Calculated properties

Np$_{2}$KRbCl$_{8}$ (space group P$\bar{1}$) | r2SCAN+rVV10 | size of the spin moment per neptunium atom with spin-orbit interaction included 3.54 Bohr magnetons
Sn$_{2}$Au$_{3}$Si (space group C2/c) | r²SCAN | principal component of the electric field gradient at the tin site -13.2 ×10²¹ V/m² | asymmetry parameter of the electric field gradient at Sn 0.19 | principal component of the electric field gradient at the silicon site -4.12 ×10²¹ V/m² | asymmetry parameter of the electric field gradient at Si 0.46
KCu$_{4}$P$_{3}$O$_{12}$ (space group P$\bar{1}$) | r²SCAN | effective density of states in the valence band at 300 K 1e+21 per cm³ | E(VB) − E(VB−1) in the spin channel of the valence-band maximum 0.00 eV | magnitude of the VBM offset between spin channels 0.13 eV
Y$_{3}$NCl$_{6}$ (space group P$\bar{1}$) | r²SCAN | m$_{e}$* at 8° from the (100) plane normal 2.6 m_0 | effective mass of electrons at an angle of 15° to the crystallographic c axis 4.1 m_0 | m$_{e}$* at 20° from the (010) plane normal 7.0 m_0
FePt2Zn (space group I4/mmm) | r²SCAN | density of states at the Fermi energy including spin-orbit interaction 0.25 per eV per atom | cohesive energy with SOC 4.56 eV per atom
CdScO$_{5}$As (space group C2/c) | HSE06 | calculated E$_{gap}$ 3.80 eV
Ba$_{6}$AsP$_{2}$N (space group P2$_{1}$/c) | r2SCAN+rVV10 | mean Ba Bader volume 31.3 Å3 | mean As Bader volume 44.3 Å3 | mean P Bader volume 45.6 Å3 | mean N Bader volume 21.5 Å3
TiBiAsO$_{5}$ (space group P$\bar{1}$) | r2SCAN+rVV10 shifted to the HSE06 gap | photon energy at which the direct absorption coefficient reaches 1 μm⁻¹ 3.82 eV | calculated offset of the absorption onset above the band gap 0.41 eV | photon energy at which the direct absorption coefficient reaches 10 μm⁻¹ 4.19 eV | direct contribution to the absorption coefficient at 589 nm 0.00 per μm | maximum theoretical PV efficiency for a 0.5-micrometer-thick absorber (direct absorption only) 0.3 %
Mg$_{2}$Ca$_{5}$ (space group R$\bar{3}$m) | r²SCAN | K$_{0}$ 22 GPa
GaInPdBa (space group R3m) | r²SCAN | Ba 5d PDOS at E$_{F}$ (states/eV/Ba atom) 0.88 | Pd 4d PDOS at E$_{F}$ (states/eV/Pd atom) 0.36 | In 5s PDOS at E$_{F}$ (states/eV/In atom) 0.035 | In 5p PDOS at E$_{F}$ (states/eV/In atom) 0.65 | Ga 4s PDOS at E$_{F}$ (states/eV/Ga atom) 0.087 | Ga 4p PDOS at E$_{F}$ (states/eV/Ga atom) 0.85
SrO2 (space group I4/mmm) | r2SCAN shifted to the HSE06 gap | n$_{⊥c}$ (λ = 589 nm) 1.71 | c-axis refractive index at 589 nm 1.88
Ir$_{2}$Sc$_{7}$S$_{2}$ (space group Imm2) | r²SCAN | ω$_{p}$ 1.38 eV | r.m.s. Fermi speed 1.68 ×10⁵ m/s | figure of merit ρ$_{0λ}$ 47.7 ×10⁻¹⁶ Ω m² | smallest principal plasma frequency 0.81 eV | largest intraband plasma frequency 2.08 eV | resistivity × MFP along the best axis 22.2 ×10⁻¹⁶ Ω m²
PtBr$_{4}$ (space group P2/c) | r2SCAN+rVV10 | m$_{e}$* 2.40 m_0
C$_{6}$H$_{9}$Cl$_{3}$O (space group P2$_{1}$/c) | r2SCAN+rVV10 | m*$_{h}$,b 43 m_0 | m$_{h}$* (18° from c) 43 m_0
PuCoO$_{4}$ (space group Cmmm) | r2SCAN+U | formation energy -2.15 eV per atom
Ni$_{2}$CoLa$_{2}$ (space group Immm) | r²SCAN | max. atomic-sphere spin moment m$_{s}$ 1.82 Bohr magnetons
AlAgSbS$_{4}$ (space group Imma) | r²SCAN | density of states at the Fermi energy including spin-orbit interaction 0.31 per eV per atom
Ni$_{2}$YLaSi$_{4}$ (space group Amm2) | r²SCAN | optical reflectivity R at 450 nm 46 % | optical reflectivity R at 550 nm 48 % | optical reflectivity R at 633 nm 49 % | optical reflectivity R at 650 nm 49 %
Cu$_{10}$ScSr (space group Pmmm) | r²SCAN | elastic tensor component C$_{11}$ 197 GPa | elastic tensor component C$_{12}$ 83.2 GPa | elastic tensor component C$_{13}$ 72.9 GPa | elastic tensor component C$_{22}$ 158 GPa | elastic tensor component C$_{23}$ 78.6 GPa | elastic tensor component C$_{33}$ 155 GPa
CuSc$_{3}$Ge$_{3}$ (space group C2/m) | r²SCAN | volume per atom 17.9 Å³/atom
CuNi$_{2}$Sc (space group P4/mmm) | r²SCAN | electronic DOS at the Fermi energy 0.29 per eV per atom
Pd$_{5}$MgCeP$_{2}$ (space group P4/mmm) | r²SCAN | volume per atom 16.2 Å³/atom
V12Fe3Ni (space group Pmmm) | r²SCAN | ω$_{p}$ 3.40 eV | r.m.s. Fermi speed 2.89 ×10⁵ m/s | figure of merit ρ$_{0λ}$ 13.1 ×10⁻¹⁶ Ω m² | smallest principal plasma frequency 3.25 eV | largest intraband plasma frequency 3.48 eV | resistivity × MFP along the best axis 12.2 ×10⁻¹⁶ Ω m²
SnAu$_{4}$Ag$_{4}$ (space group I4/mmm) | r²SCAN | ω$_{p}$ 6.69 eV | r.m.s. Fermi speed 10.6 ×10⁵ m/s | figure of merit ρ$_{0λ}$ 12.1 ×10⁻¹⁶ Ω m² | smallest principal plasma frequency 6.65 eV | largest intraband plasma frequency 6.76 eV | resistivity × MFP along the best axis 11.0 ×10⁻¹⁶ Ω m²
C28H32CdN2O4P2S4 (space group P-1) | r2SCAN+rVV10 shifted to the HSE06 gap | long-wavelength refractive index 1.81 | optical dielectric constant 3.28 | index of refraction n for 589 nm light 1.87 | long-wavelength Δn 0.206 | birefringence (λ = 589 nm) 0.242 | reciprocal dispersive power 19
Mn$_{2}$VTi (space group P4/mmm) | r²SCAN | ω$_{p}$ 4.86 eV | r.m.s. Fermi speed 3.86 ×10⁵ m/s | figure of merit ρ$_{0λ}$ 9.38 ×10⁻¹⁶ Ω m² | smallest principal plasma frequency 4.75 eV | largest intraband plasma frequency 5.06 eV | resistivity × MFP along the best axis 8.17 ×10⁻¹⁶ Ω m²
TiTe$_{2}$ (space group R$\bar{3}$m) | r2SCAN+rVV10 | K$_{0}$ 28 GPa [experimental value: TiTe2 (1T, CdI2-type trigonal, P-3m1): bulk modulus 28.6 GPa (powder, high-pressure synchrotron XRD)]
LaAu2Al5 (space group Immm) | r²SCAN | K$_{0}$ 102 GPa
Y2Ni2Sn (space group Immm) | r²SCAN | hyperbolic spectral bandwidth Δ(ħω) 0.00 eV | interband ε$_{2}$ averaged over 800–2500 nm 31
NbRu$_{2}$Si (space group P4/mmm) | r²SCAN | Ru–Si nearest-neighbor distance 2.51 angstrom | Ru–Nb nearest-neighbor distance 2.76 angstrom
SnZrS$_{3}$ (space group Pnma) | r2SCAN+rVV10 shifted to the HSE06 gap | long-wavelength refractive index 2.96 | optical dielectric constant 8.74 | index of refraction n for 589 nm light 3.45 | long-wavelength Δn 0.058 | birefringence (λ = 589 nm) 0.091 | photon energy at which the direct absorption coefficient reaches 1 μm⁻¹ 1.86 eV
Ag$_{5}$SbSe$_{4}$ (space group Immm) | r²SCAN | volume per atom 23.7 Å³/atom